DFT results

orthorhombic Ge3Si11 [Imm2], ε_[100] = -1.5%, uniaxial by r²SCAN -> cell volume per atom 20 Å³/atom
trigonal Pt2S7SeSn2 [P3m1], under biaxial strain of -1.5% in the (0001) plane by PET-OMAD-S+D3(BJ) (machine-learned potential) (remark: doubtful: it relaxed to a cell whose proportions differ from the given one's by over 8%) -> cell volume per atom 18 Å³/atom
SiO2 [P6222], +1.5% uniaxial strain along [1-100] by CHGNet 0.3.0 (machine-learned potential) -> cell volume per atom 14 Å³/atom [measured: unstrained SiO2 (P6222): volume = 13.23 Å³/atom (diffraction)]
rhombohedral P2PbRu [R3m], P = 8 GPa by PET-OMat-S (machine-learned potential) -> cell volume per atom 21 Å³/atom
rhombohedral AlB5N6 [R3] by TPSS -> cell volume per atom 7 Å³/atom
Cs2SiBrI5 [I4mm] by PET-OMAD-S (machine-learned potential) -> cell volume per atom 39 Å³/atom
orthorhombic Au2Ca3Hg2Sr3 [Amm2], under biaxial strain of +1% in the (001) plane by PET-OMAD-S (machine-learned potential) -> cell volume per atom 31 Å³/atom
orthorhombic Hg2K [Imma], ε_[100] = -1.2%, uniaxial by GGA-PBE -> cell volume per atom 34 Å³/atom [measured: unstrained Hg2K (Imma): volume = 30.55 Å³/atom (diffraction)]
rhombohedral HfSi2Ta [R-3m], ε_[11-20] = -2%, uniaxial by GGA-PBEsol -> cell volume per atom 17 Å³/atom
BaSrOSe [P4/mmm], at 6 GPa by GGA-PBEsol -> cell volume per atom 24 Å³/atom
tetragonal B2CrY2 [P42/mnm] by GGA-PBE -> cell volume per atom 17 Å³/atom
orthorhombic Ge9Sn [Imm2] by GGA-PBE -> cell volume per atom 25 Å³/atom